Computed values

formula, method, lattice parameter a [Å], cell length b [Å], unit cell dimension c [Å], crystallographic angle β [°], experimental value
monoclinic LiBO2, HSE06+D3, 5.805, 4.331, 6.292, 116.16, "a = 5.853, b = 4.346 Å (monoclinic, infinite BO2 chains, single crystal, P2_1/c setting, single-crystal XRD, on the paper's own axes)"